ScInBN3 (P-3m1); PBE; formation energy per atom -0.10 eV per atom
KNbSe3 (R3m); PBEsol; formation energy per atom -0.74 eV per atom
trigonal Ag₆AlCo₅ (P3m1); PET-OMat-S (machine-learned potential); formation energy per atom 0.25 eV per atom
NbO₄W, two-dimensional structure; r²SCAN (remark: doubtful: it includes the strain energy of another functional's geometry); formation energy per atom -2.24 eV per atom
tetragonal PtSn₂ (I4/mmm); PBE+D3(BJ); formation energy per atom -0.27 eV per atom
PbSnAs2 (P-6m2); PET-MAD-S 1.6 (machine-learned potential); formation energy per atom 0.13 eV per atom
rhombohedral CoCu₂Ni (R3̄m); LAK (remark: doubtful: it includes the strain energy of another functional's geometry); formation energy per atom 0.11 eV per atom
Pd2In (P63/mmc); revTPSS (remark: doubtful: it includes the strain energy of another functional's geometry); formation energy per atom -0.51 eV per atom; vs observed: Pd2In (Pnma): formation enthalpy -181.2 kJ/mol (powder, 320 K, liquid-tin solution calorimetry)